Computed values

Q: What does GW (G₀W₀@r2SCAN) give for AlInW₂O₈ [P-3m1]?
A: The computed smallest direct gap is 6.851 eV.

Task: estimate the r²SCAN result for Sr₂LaCu [P4mm] (in the Ca₂LaCu lattice).
Answer: mean distance to the nearest neighbour 3.210 Å and mean distance from the Sr site to its first shell of neighbours 3.787 Å

Q: What does BEEF-vdW give for LiSr₄B₃N₆ [Im-3m]?
A: The computed band gap is 2.23 eV.

Experimentally, FeB (Pnma) has a volume of 8.23 Å³/atom (300 K, diffraction).
Q: What does vdW-DF2 give for FeB [Cmcm]?
A: The volume is 8.4 Å³/atom.

Q: What does PBEsol give for Cd₄HgS₃Te₂ [R3m]?
A: The formation energy is -0.41 eV/atom.

Q: What does MACE-MPA-0 (machine-learned potential) give for W₃NbSi₂C₆ [P3m1]?
A: The volume is 12.1 Å³/atom.

Q: What does PBEsol give for Cu₂MgSiS₄ [I-42m]?
A: The hole mass (harmonic mean over directions) is 0.622 m_e, the shear modulus (Hill average) is 29.97 GPa, the Young's modulus (Hill average) is 80.35 GPa, the elastic constant C11 is 113.7 GPa and the elastic constant C12 is 76.65 GPa.

Task: estimate the r2SCAN+rVV10 result for Ta₃Ru [Fm-3m].
Answer: density of states within about 0.2 eV of the Fermi level 0.589 states/eV per atom and mean Fermi velocity 5.222 10⁵ m/s

Task: estimate the HSE06 result for Cu2HgTiTe4 [I-42m].
Answer: computed band gap 0.70 eV

Q: What does SevenNet-0 (machine-learned potential) give for CaLaCu₂As₂ [P-3m1]?
A: The elastic constant C44 is 21.27 GPa, the Poisson's ratio (Hill average) is 0.344, the longitudinal speed of sound in a polycrystal is 4.123 km/s, the transverse speed of sound in a polycrystal is 2.009 km/s and the elastic Debye temperature is 244.6 K.

Task: estimate the LDA result for Au3TeSe3Br [R3m].
Answer: computed band gap 0.48 eV

Task: estimate the PBEsol result for Ni₃InSn₂ [P6/mmm] (+1.5% equibiaxial strain in (0001)).
Answer: lowest optical phonon at the zone centre (negative if imaginary) 84.58 cm⁻¹